Crystal; Space group; System; Method; Remark; Volume [Å^3/atom]; measured
SrPd2As2; No. 139; -; BLYP; -; 22.2; -
NaLaVO4; No. 129; uniaxial strain ε = -1.5% along [001]; SevenNet-0 (machine-learned potential); not the ground state; 13.3; -
YScAlN3; No. 156; -; PET-OMat-S (machine-learned potential); -; 11.5; -
HfTa2Mo3C6; P4/mmm; -; PET-MAD-S 1.6 (machine-learned potential); -; 10.9; -
Na2GeBr2Cl2; No. 65; uniaxial strain ε = +1% along [010]; PBEsol; -; 26.7; -
CsK2Sb; Fm-3m; -1% biaxial strain in the (001) plane; AM05; -; 40.1; -
Y2GaGe; Amm2; -; SCAN; -; 23.0; -
Pt7Ga; No. 225; -; r²SCAN; -; 15.1; -
tantalum monosulfide (TaS); No. 194; -; r²SCAN; -; 15.3; -
LiLaRhSb; No. 216; -; LDA; -; 19.0; -
yttrium hypocarbide electride; -; -; HSE06; -; 23.1; volume = 22.71 Å³/atom (diffraction)
Pb2CdSnTe4; No. 99; -; HSE06; -; 32.4; -
MgSc2Pd3; No. 123; at 10 GPa; MACE-MPA-0 (machine-learned potential); -; 16.1; -
fluorite-type nickel disilicide; -; biaxial ε_∥ = +2.4%, (111) plane; r²SCAN; -; 13.4; unstrained NiSi2 (Fm-3m): volume = 13.17 Å³/atom (diffraction)
ScZrRuCo; No. 99; biaxial ε_∥ = -2.4%, (100) plane; HSE06; -; 15.6; -
In3AlSbP3; No. 25; -; r2SCAN+SOC; -; 26.5; -
Sr2Bi3; Immm; -; PET-OMat-S (machine-learned potential); -; 36.2; Sr2Bi3 (Pnna): volume = 35.03 Å³/atom (diffraction)
InGa3TeSe3; Cm; -; r2SCAN+D3(BJ); -; 27.5; -
Pb2TiSiO6; No. 123; -; MACE-MPA-0 (machine-learned potential); -; 11.7; -
V7Al; No. 65; -; PET-OMat-S (machine-learned potential); -; 13.7; -
Ga2SbBi; I-42d; -; SevenNet-l3i5 (machine-learned potential); -; 31.8; -
Gd2MnFe2; No. 71; -; PBEsol; -; 17.0; -
Ga2AlAsSeS2; Cm; -; PBEsol; -; 22.6; -
Ga4AlInN2As4; P1; -; PET-OMat-S (machine-learned potential); -; 19.8; -